Simulation summary

With MACE-MPA-0 (machine-learned potential), we obtain for KLiNb2Se6 (R32) (remark: without LO-TO splitting) a highest optical phonon frequency at Γ of 238 cm^-1.

With PET-MAD-S 1.6+D3(BJ) (machine-learned potential), we obtain for Al2NP (P-6m2) (remark: without LO-TO splitting) a highest optical phonon frequency at Γ of 755 cm^-1.

With CHGNet 0.3.0 (machine-learned potential), we obtain for CaSnO₂Se (Amm2) (remark: without LO-TO splitting) a highest optical phonon frequency at Γ of 555 cm^-1.

With PET-OMat-S (machine-learned potential), we obtain for Ac3Ge (P63/mmc) (remark: without LO-TO splitting) a highest optical phonon frequency at Γ of 109 cm^-1.

Calculations on Mg₂ZrTiS₆ (R3) with PET-OMAD-S (machine-learned potential) (remark: without LO-TO splitting) yield a highest optical phonon frequency at Γ of 351 cm^-1.

With PET-OMAD-S (machine-learned potential), we obtain for Li₂Mg₃As₂Se (P4/mmm) (remark: without LO-TO splitting) a highest optical phonon frequency at Γ of 398 cm^-1.

With PET-OMat-S (machine-learned potential), we obtain for Ta3Si3C5 (Cm) (remark: without LO-TO splitting) a highest optical phonon frequency at Γ of 857 cm^-1.

With rigid-ion Morse (force field), we obtain for ZrSnO₄ (Cmmm) (remark: without LO-TO splitting) a highest optical phonon frequency at Γ of 895 cm^-1.

With PET-MAD-S 1.6 (machine-learned potential), we obtain for wurtzite InN (P63mc) (-0.5% uniaxial strain along [0001]) (remark: without LO-TO splitting) a highest optical phonon frequency at Γ of 570 cm^-1. When InN (F-43m) is measured, the highest zone-centre phonon is 457 cm⁻¹ (film, Raman scattering).

Calculations on Cd₂HgS₃ (Imm2) ((001) biaxial strain, ε = -2.25%) with Stillinger-Weber (force field) (remark: without LO-TO splitting) yield a highest optical phonon frequency at Γ of 384 cm^-1.

With GFN1-xTB (tight binding), we obtain for Ge3Si (P63mc) (+3% shear strain between [0001] and [1-100]) (remark: without LO-TO splitting) a highest optical phonon frequency at Γ of 326 cm^-1.

With PET-MAD-S 1.6+D3(BJ) (machine-learned potential), we obtain for In₂PSb (R3m) (remark: without LO-TO splitting) a highest optical phonon frequency at Γ of 323 cm^-1.

Calculations on KGaF₄ (I4̄m2) with DFT-LDA (remark: doubtful; without LO-TO splitting) yield a highest optical phonon frequency at Γ of 627 cm^-1.

Calculations on Fe₂ZrO₄ (Fd3̄m) with PET-OMat-S (machine-learned potential) (remark: without LO-TO splitting) yield a highest optical phonon frequency at Γ of 711 cm^-1.

With MACE-MPA-0 (machine-learned potential), we obtain for CsLi2Sb (Fm-3m) (remark: without LO-TO splitting) a highest optical phonon frequency at Γ of 197 cm^-1.

With MACE-MPA-0 (machine-learned potential), we obtain for Bi₂PbZrO₆ (Pmm2) (remark: without LO-TO splitting) a highest optical phonon frequency at Γ of 710 cm^-1.

With DFT (PBE), we obtain for PdNiSi (F4̄3m) (remark: without LO-TO splitting) a highest optical phonon frequency at Γ of 280 cm^-1.

With MACE-MPA-0 (machine-learned potential), we obtain for CuAu-I-type Ga₂SbAs ((110) biaxial strain, ε = +1.6%) (remark: without LO-TO splitting) a highest optical phonon frequency at Γ of 222 cm^-1.

With DFT (PBE), we obtain for delta-TiH₂ (remark: without LO-TO splitting) a highest optical phonon frequency at Γ of 1283 cm^-1.

Calculations on MgZn₄O₅ (P6₃mc) with rigid-ion Morse (force field) (remark: without LO-TO splitting) yield a highest optical phonon frequency at Γ of 695 cm^-1.

Calculations on Co₃RuSi₈ (Pmmm) with PET-OMat-S (machine-learned potential) (remark: without LO-TO splitting) yield a highest optical phonon frequency at Γ of 360 cm^-1.

With SevenNet-0 (machine-learned potential), we obtain for alpha-LiAlO₂ (R3̄m) (under biaxial strain of +2% in the (0001) plane, other dimensions fixed) (remark: without LO-TO splitting) a highest optical phonon frequency at Γ of 641 cm^-1.

With MACE-MPA-0 (machine-learned potential), we obtain for SrPbO₃ (I4/mcm) (remark: without LO-TO splitting) a highest optical phonon frequency at Γ of 640 cm^-1.

Calculations on 3R-WS2 (R3m) with PET-OMAD-S+D3(BJ) (machine-learned potential) (remark: without LO-TO splitting) yield a highest optical phonon frequency at Γ of 432 cm^-1. In the lab, WS2 (P63/mmc) shows a highest zone-centre phonon of 438.3 cm⁻¹ (powder, 300 K, infrared reflectance).